{"formula": "VFe4Au", "sg": "F-43m", "case": "Nb_V, site fraction 1/4", "xc": "LDA", "remark": "doubtful", "density of states within about 0.4 eV of the Fermi level [states/eV per atom]": 0.824, "spin polarisation near the Fermi level [%]": -10.21, "net spin moment of the cell [μB]": 23.39, "largest spin moment on one atom [μB]": 1.684}
{"formula": "YPt6B2", "sg": "P-31m", "case": "Ga_B, site fraction 1/6", "xc": "HSE06", "density of states within about 0.4 eV of the Fermi level [states/eV per atom]": 0.242}
{"formula": "Hf3NbAl2", "sg": "P-3m1", "xc": "MS-B86bl", "density of states within about 0.4 eV of the Fermi level [states/eV per atom]": 0.786}
{"formula": "Ca2BiO4", "sg": "Fd-3m", "case": "V_Ca^{0}, 56-atom host supercell", "xc": "HSE06", "density of states within about 0.4 eV of the Fermi level [states/eV per atom]": 0.234}
{"formula": "BaIrP", "sg": "P213", "xc": "SCAN+rVV10", "density of states within about 0.4 eV of the Fermi level [states/eV per atom]": 0.292}
{"formula": "TaCu3", "sg": "P4/mmm", "case": "Ag_Cu (13-fold site), site fraction 1/24", "xc": "LDA", "density of states within about 0.4 eV of the Fermi level [states/eV per atom]": 0.608}
{"formula": "NbW3Se7Te", "sg": "P3m1", "case": "S_Se (site 4 of 7), site fraction 1/21", "xc": "LDA", "density of states within about 0.4 eV of the Fermi level [states/eV per atom]": 0.270}
{"formula": "Fe4Al3B2", "sg": "P4/mmm", "case": "Sn_Al (next to 2 Al, 4 B and 8 Fe), site fraction 1/12", "xc": "r2SCAN", "density of states within about 0.4 eV of the Fermi level [states/eV per atom]": 0.428}
{"formula": "Ba2La2SbAs", "sg": "Cmcm", "xc": "PBEsol", "remark": "doubtful: it relaxed to a cell whose proportions differ from the given one's by over 8%", "density of states within about 0.4 eV of the Fermi level [states/eV per atom]": 1.041, "shear modulus (Hill average) [GPa]": 15.89, "Young's modulus (Hill average) [GPa]": 41.60, "highest zone-centre vibration of the computed cell [cm⁻¹]": 128.2, "energy of mixing from BaLaSb and BaLaAs in the I4/mmm structure [meV/atom]": 15.97, "Poisson's ratio (Hill average)": 0.309}
{"formula": "Ba6PdAu2Ag", "sg": "R3", "xc": "vdW-DF-cx", "density of states within about 0.4 eV of the Fermi level [states/eV per atom]": 0.585}
{"formula": "La2Sc2Bi2P", "sg": "I4/mmm", "case": "Sb_Bi, site fraction 1/10", "xc": "r2SCAN", "density of states within about 0.4 eV of the Fermi level [states/eV per atom]": 0.860}
{"formula": "Ge5Si2C", "sg": "Cm", "xc": "GFN1-xTB (tight binding)", "density of states within about 0.4 eV of the Fermi level [states/eV per atom]": 0.102}
{"formula": "Fe13Co2Ni", "sg": "P4/mmm", "xc": "r2SCAN", "density of states within about 0.4 eV of the Fermi level [states/eV per atom]": 0.479, "spin polarisation near the Fermi level [%]": -44.49, "largest spin moment on one atom [μB]": 2.886}
{"formula": "Mg2PdGa8", "sg": "P4/mmm", "case": "V_Ga^{0} (site 3 of 3), 33-atom host supercell", "xc": "HSE06", "density of states within about 0.4 eV of the Fermi level [states/eV per atom]": 0.307}
{"formula": "Sc4Rh3Cu", "sg": "P4/mmm", "xc": "PBEsol", "density of states within about 0.4 eV of the Fermi level [states/eV per atom]": 0.500}
{"formula": "Cu3AsS3Se", "sg": "Cm", "xc": "HSE12s", "density of states within about 0.4 eV of the Fermi level [states/eV per atom]": 0.002}
{"formula": "Nb6MnAl", "sg": "Pm-3", "case": "Co substituting for Mn, 1 in 4", "xc": "PBEsol", "density of states within about 0.4 eV of the Fermi level [states/eV per atom]": 0.810}
{"formula": "ErAu2In", "sg": "Fm-3m", "case": "V_In^{0}, 32-atom host supercell", "xc": "r2SCAN", "density of states within about 0.4 eV of the Fermi level [states/eV per atom]": 1.156, "spin polarisation near the Fermi level [%]": -65.68, "net spin moment of the cell [μB]": 22.85, "largest spin moment on one atom [μB]": 2.773}
{"formula": "AlB2-type tantalum diboride", "sg": "P6/mmm", "case": "Ag_Ta, site fraction 1/24", "xc": "HSE06", "density of states within about 0.4 eV of the Fermi level [states/eV per atom]": 0.260}
{"formula": "Sr2Au3Al4Sb", "sg": "P-4m2", "xc": "HSE06", "density of states within about 0.4 eV of the Fermi level [states/eV per atom]": 0.365}
{"formula": "B2 VRu", "sg": "Pm-3m", "case": "Sb_V, site fraction 1/16", "xc": "PBEsol", "density of states within about 0.4 eV of the Fermi level [states/eV per atom]": 1.427, "spin polarisation near the Fermi level [%]": 23.94, "net spin moment of the cell [μB]": 8.143, "largest spin moment on one atom [μB]": 0.644}
{"formula": "Fe3Ge", "sg": "Pm-3m", "xc": "rev-vdW-DF2", "density of states within about 0.4 eV of the Fermi level [states/eV per atom]": 0.933, "spin polarisation near the Fermi level [%]": -53.37, "largest spin moment on one atom [μB]": 2.107, "experiment": "ordered moment = 2.2 μB (for Fe, magnetization and Mossbauer spectroscopy)"}
{"formula": "ZrPd14Bi", "sg": "P4/mmm", "case": "V_Pd^{0} (site 3 of 5), 32-atom host supercell", "xc": "r2SCAN+D3(BJ)+SOC", "density of states within about 0.4 eV of the Fermi level [states/eV per atom]": 0.946}
{"formula": "AuGeAs2", "sg": "I-42d", "xc": "r2SCAN", "density of states within about 0.4 eV of the Fermi level [states/eV per atom]": 0.404}
{"formula": "Ca6Sn2NS", "sg": "Fm-3m", "xc": "BEEF-vdW", "density of states within about 0.4 eV of the Fermi level [states/eV per atom]": 0.509}
{"formula": "Ca2Cu2Sn", "sg": "C2/c", "case": "(010) surface, 11.2 Å film", "xc": "HISS", "density of states within about 0.4 eV of the Fermi level [states/eV per atom]": 0.288}
{"formula": "Ca3Mg3In8", "sg": "C2/m", "xc": "r2SCAN+SOC", "density of states within about 0.4 eV of the Fermi level [states/eV per atom]": 0.323}
{"formula": "Rb2AcOsO6", "sg": "Fm-3m", "case": "Cl_O, Cl doping level: 16.7%", "xc": "v2-sregTM", "density of states within about 0.4 eV of the Fermi level [states/eV per atom]": 0.659}
{"formula": "Hf3TiN2", "sg": "Amm2", "xc": "PBEsol", "density of states within about 0.4 eV of the Fermi level [states/eV per atom]": 0.455}
{"formula": "Ta2W", "sg": "C2/m", "xc": "PBEsol", "density of states within about 0.4 eV of the Fermi level [states/eV per atom]": 0.915}
{"formula": "FeRhNi6", "sg": "P-6m2", "xc": "r2SCAN", "density of states within about 0.4 eV of the Fermi level [states/eV per atom]": 0.946, "spin polarisation near the Fermi level [%]": -65.46, "largest spin moment on one atom [μB]": 3.248}
{"formula": "MoCoGe", "sg": "Pnma", "xc": "r2SCAN+rVV10", "density of states within about 0.4 eV of the Fermi level [states/eV per atom]": 0.849}